{"formula": "Rb5SrK2Zn4Ge4", "sg": "Cm", "case": "far pair", "xc": "PBEsol+D3(BJ)", "remark": "doubtful", "net spin magnetisation per cell [μ_B]": 0.000}
{"formula": "manganese gallate (MnGa2O4)", "sg": "I-4", "case": "gold substituting for manganese, site fraction 1/5", "xc": "GGA-PBEsol", "net spin magnetisation per cell [μ_B]": 19, "maximum local spin moment [μ_B]": 4.036}
{"formula": "Ti2VGe6", "sg": "C222", "case": "(001) surface, 13.4 Å film", "xc": "WC", "remark": "doubtful: it includes the strain energy of another functional's geometry", "E_surf [J/m^2]": 1.68}
{"formula": "RhAu8", "sg": "I4/mmm", "xc": "MS-PBEl", "theoretical E_g [eV]": 0.00}
{"formula": "palladium diselenide (PdSe2)", "sg": "Pbca", "xc": "GGA-PBEsol", "a-axis lattice constant [Å]": 6.139, "b-axis lattice constant [Å]": 6.140, "c lattice constant [Å]": 6.140, "measured": "a = 5.77, b = 5.91, c = 7.73 Å (orthorhombic puckered pentagonal layered, single crystal, 300 K, Pbca setting, single-crystal X-ray diffraction, on the paper's own axes)"}
{"formula": "Zr3Ti3NbN7", "sg": "R3m", "xc": "r²SCAN", "near-Fermi-level density of states (DOS, window half-width ≈ 0.4 eV) [states/eV per atom]": 0.392}
{"formula": "Y2Sc3In3N8", "sg": "Cmm2", "case": "neutral scandium vacancy (site 1 of 2), 32-atom simulation cell, with respect to the elemental phases", "xc": "LDA", "remark": "doubtful: it includes the strain energy of another functional's geometry", "defect formation energy [eV]": 9.30}
{"formula": "NbMo3", "sg": "Fm-3m", "xc": "HSE", "remark": "doubtful: it includes the strain energy of another functional's geometry", "enthalpy of formation [eV per atom]": -0.09}
{"formula": "Ba3MnN3", "sg": "P63/m", "xc": "r2SCAN+rVV10", "magnetic moment [μ_B/atom]": 0.27}
{"formula": "In2PAs", "sg": "Pmn21", "case": "(010) surface, 17.0 Å film", "xc": "PET-MAD-S 1.6 (machine-learned potential)", "E_surf [J/m^2]": 0.59}
{"formula": "barium cuprate (BaCuO2)", "sg": "P3121", "xc": "r2SCAN+D3(BJ)-ATM", "near-Fermi-level density of states (DOS, window half-width ≈ 0.4 eV) [states/eV per atom]": 0.520}
{"formula": "Ba4Ag2Ga", "sg": "R-3m", "case": "neutral silver on the gallium site, 28 atoms per supercell", "xc": "HSE12", "near-Fermi-level density of states (DOS, window half-width ≈ 0.4 eV) [states/eV per atom]": 0.619}
{"formula": "LiCaGaF6(11-20) slab", "sg": "P312", "case": "t_film = 7.6 Å", "xc": "sX-LDA", "theoretical smallest valence-to-conduction band gap at the same k-point [eV]": 7.547}
{"formula": "IrCoRhAl4", "sg": "Amm2", "xc": "HSE12s", "V/N [Å³ per atom]": 13.9}
{"formula": "Sc8Fe3RuPd4", "sg": "I4/mmm", "xc": "r²SCAN", "D_calc [g cm⁻³]": 6.618, "avg. NN distance r_NN [Å]": 2.742, "a-axis lattice constant [Å]": 6.439, "c lattice constant [Å]": 12.76, "mean separation ⟨d⟩ between ruthenium and its 8 closest neighbors [Å]": 2.738, "mean separation ⟨d⟩ between iron and its 8 closest neighbors [Å]": 2.717}
{"formula": "NaPdTl2F6", "sg": "I4/mmm", "case": "neutral fluorine interstitial, 30 atoms per supercell", "xc": "HSE", "near-Fermi-level density of states (DOS, window half-width ≈ 0.4 eV) [states/eV per atom]": 0.179}